DFT results

We ran rSCAN on L12 Au3Ni (Pm-3m) and found that its mean magnitude of the group velocity on the Fermi surface is 5.107 10⁵ m/s.

We ran GGA-PBE on Na2OsO4 (P-62m) (-1.2% equibiaxial strain in (0001)) and found that its volume per atom is 12.2 Å^3/atom.

We ran GGA-PBEsol on In2O3 (indium oxide) (Pnma) and found that its volume per atom is 11.9 Å^3/atom. As measured, In2O3 (R-3c) has a volume of 12.61 Å³/atom (diffraction).

When Au2NiF5 (Cmcm) is calculated with PBE+U, the lattice parameter a is 9.574 Å, the b-axis lattice constant is 6.391 Å and the lattice parameter c is 7.598 Å.

When RuCuAl4 (P4/mmm) is calculated with r²SCAN (remark: doubtful: the k-mesh, or the interpolation on it, may be too coarse), the electronic DOS in a window of about ±0.2 eV centered on the Fermi energy is 0.316 states/eV per atom.

We ran PBE+U on Mg3CoSi2O8 (Imma) and found that its volume per atom is 9.9 Å^3/atom.

We ran GGA-PBEsol on Sc3Ga2AlN6 (Cm) and found that its conduction-band effective mass is 0.41 m_e.

We ran LDA on rutile germanium dioxide (uniaxial strain ε = -1.5% along [001]) and found that its volume per atom is 9.0 Å^3/atom. In the lab, unstrained GeO2 (P42/mnm) shows a volume of 9.20 Å³/atom (diffraction).